RuCoTiGe (space group F-43m) | r²SCAN + SOC | orbital moment per Co atom (M ∥ c) 0.040 Bohr magnetons | m_orb(Co) for M ∥ a 0.038 Bohr magnetons
Sn3Pt2NiLa3 (space group P-62m) | r²SCAN | EFG Vzz (Pt) 38.3 ×10²¹ V/m² | Pt quadrupolar asymmetry parameter ηQ 0.00
AuAg3Pd4 (space group I4/mmm), Mössbauer hyperfine parameters of 197Au | r²SCAN | quadrupole splitting (QS) at the Au site -0.52 mm/s | EFG Vzz (Au) -4.94 ×10²¹ V/m² | Au quadrupolar asymmetry parameter ηQ 0.00
rocksalt BaO, C dopant on an O site (CO) | r²SCAN with HSE06 band edges (remark: further charges may be stable) | zero-phonon line energy E_ZPL for capture of a hole by the defect with charge +2 1.70 eV | Franck–Condon shift for hole capture at charge +2 0.83 eV | ⟨ħω⟩ (h⁺ capture, initial q = +2) 107 meV | S (Huang–Rhys, lower bound) for h⁺ capture at q = +2 7.8 | classical barrier height Eb for nonradiative h⁺ capture at q = +2 0.22 eV | luminescence peak if a centre of charge +2 captures a hole radiatively 0.86 eV
Ni2Ag2SbO6 (space group C2/m) | HSE | size of the largest magnetic moment inside any nickel atomic sphere 1.72 Bohr magnetons
HfCrIn5 (space group P4/mmm) | r²SCAN + SOC | m_orb(Cr) for M ∥ a -0.006 Bohr magnetons
sulvanite-type NbCu3S4, at the r²SCAN equilibrium geometry | G₀W₀@r²SCAN | calculated band gap 2.77 eV
Zr2PdPtGa2 (space group P-6m2) | r²SCAN | EFG Vzz (Pt) 28.3 ×10²¹ V/m² | Pt quadrupolar asymmetry parameter ηQ 0.00
TiMg4N4 (space group P-1), Ti interstitial (Ti(i)) | r²SCAN with HSE06 band edges (remark: further charges may be stable) | (3+/4+) CTL above the VBM 1.19 eV | (3+/4+) CTL below the CBM 1.59 eV | (2+/3+) CTL above the VBM 1.88 eV | (2+/3+) CTL below the CBM 0.91 eV
RuMn2As (space group F-43m) | r²SCAN + SOC | orbital magnetic moment of arsenic with spins along [1 −1 1] -0.002 Bohr magnetons | orbital magnetic moment of ruthenium with spins along [110] 0.008 Bohr magnetons | orbital magnetic moment of arsenic with spins along [110] 0.000 Bohr magnetons
cinnabar-type HgTe | r²SCAN + SOC (remark: The undoped crystal's own electrons and holes change the coefficient by 10 μV/K or more up to 10¹⁸ per cm³ at 600 K and up to 10¹⁹ at 900 K, and the second set's often at heavier doping and lower temperature too. Those values, of which some even have their sign reversed, hang on the gap, and on giving electrons and holes the same relaxation time. r2SCAN usually makes a gap too narrow. HSE06 gives these bands a gap of 0.89 eV) | number density of carriers of each sign without doping at 300 K 6.4e+13 cm⁻³
GaYBa (space group Cmcm) | r²SCAN+rVV10 | DOS at the Fermi level 0.57 per eV per atom | bare Sommerfeld coefficient 4.02 mJ/(mol K²)
CuLaOSe (space group P4/nmm), at the r²SCAN equilibrium geometry | G₀W₀@PBE | calculated direct gap Eg^dir 2.73 eV [measured: band gap 2.8 eV (powder, diffuse reflectance absorption edge)]
InPt4PdGe (space group P4/mmm) | r²SCAN | EFG Vzz (Pt) -6.53 ×10²¹ V/m² | Pt quadrupolar asymmetry parameter ηQ 0.72
Ga2AuSe4 (space group P-42m), Mössbauer hyperfine parameters of 197Au | r²SCAN+rVV10 | quadrupole splitting (QS) at the Au site -0.84 mm/s | EFG Vzz (Au) -7.96 ×10²¹ V/m² | Au quadrupolar asymmetry parameter ηQ 0.00
Mo3Y2O12 (space group Pba2), at a temperature of 300 K | r²SCAN | κL along a 1.2 W/(m K) | b-direction phonon thermal conductivity kph 1.3 W/(m K) | lattice thermal conductivity along [001] 1.1 W/(m K)